We ran r2SCAN meta-GGA on AsCdSeY (R3m, rhombohedral) and found that its me* is 0.19 m0.
We ran DFT (PBEsol) on BeSSeTeZn₂ (C2, monoclinic) and found that its cell volume per atom is 21.1 Å^3/atom.
When AgAlS₄Si (I-4, tetragonal) is calculated with PET-MAD-S 1.6+D3(BJ) (machine-learned potential), the cell volume per atom is 21.0 Å^3/atom.
When MoN₂Zn (P6₃/mmc, hexagonal) is calculated with DFT-LDA, the lowest optical-branch frequency at the BZ center (negative for an imaginary mode) is 70.16 cm^-1.
When CaF₄Ge (Amm2, orthorhombic) is calculated with r2SCAN meta-GGA, the hole conductivity effective mass (directional harmonic mean) is 2.931 m0, the VRH shear modulus G is 27.92 GPa, the E_VRH is 73.49 GPa, the Hill-averaged Poisson ratio is 0.316 and the polycrystalline longitudinal sound velocity is 5.293 km s⁻¹.
When PtNO2F6 (Cmmm) (at 4.5 GPa) is calculated with r²SCAN+D3(BJ), the cell volume per atom is 11.2 Å^3/atom.
We ran DFT (PBEsol) on Ag2InGaO4 (Pmma) and found that its hole conductivity effective mass (directional harmonic mean) is 0.816 m0, its VRH shear modulus G is 38.92 GPa, its E_VRH is 106.6 GPa, its Hill-averaged Poisson ratio is 0.369 and its polycrystalline longitudinal sound velocity is 5.082 km s⁻¹.
When NTi (P-62m, hexagonal) is calculated with DFT (PBEsol), the cell volume per atom is 10.3 Å^3/atom. In experiments on NTi (Fm-3m), the volume is 9.49 Å³/atom (diffraction).
We ran r2SCAN meta-GGA on PSi₂Ti₆ (P-62m, hexagonal) and found that its heat of formation is -0.91 eV atom⁻¹.
We ran MS1 on AuNTi₃ (Pm-3m, cubic) ((001)-plane biaxial strain: +2%) and found that its magnetic moment is 0.21 μ_B/atom.
When Cd₃SeTe₂ (Cm, monoclinic) is calculated with DFT (PBEsol), the theoretical band gap is 0.39 eV.
When KLiS (P-6m2, hexagonal) is calculated with PET-MAD-S 1.6+D3(BJ) (machine-learned potential), the lowest optical-branch frequency at the BZ center (negative for an imaginary mode) is 142.2 cm^-1, the isotropic average of the lattice thermal conductivity tensor at 300 K is 4.297 W/m-K, the lattice thermal conductivity perpendicular to the c axis at 300 K is 4.778 W/m-K, the c-axis phonon thermal conductivity κph at T = 300 K is 3.334 W/m-K and the isotropic average of the lattice thermal conductivity tensor at 300 K in the absence of isotopic disorder is 4.402 W/m-K.
When ClO₆PtRb (P312, trigonal) is calculated with r2SCAN meta-GGA (remark: without LO-TO splitting), the highest optical phonon frequency at Γ is 749 cm^-1.
When Al₄As₅B (I-4, tetragonal) is calculated with DFT (PBEsol), the static dielectric constant is 12.1.
We ran HSE06 hybrid DFT on LiRhSe₂ (R3m, rhombohedral) and found that its heat of formation is -0.93 eV atom⁻¹.
When AlCa₂Sn₃ (Cm, monoclinic) (with the lattice vectors of Ca₂Ga₃Al) is calculated with MACE-MPA-0 (machine-learned potential) (remark: without LO-TO splitting), the highest optical phonon frequency at Γ is 336 cm^-1.